cubic ZnCr2O4 (zinc chromite) in Fd-3m / vdW-DF-cx / theoretical band gap 1.57 eV
KYbW2O8 in C2/c / BLYP / V/N 14.1 Å³ per atom
orthorhombic CsCeCdSe3 in Cmcm / HSE06+D3 / cell parameter a 4.341 Å / cell length b 15.387 Å / c 11.298 Å; vs observed: a = 4.388, b = 15.758, c = 11.424 Å (153 K, diffraction, on the paper's own axes)
ilmenite-type magnesium metatitanate / DFT (PBEsol) (remark: the highest of several in any direction) / LO(Γ) frequency 794 cm⁻¹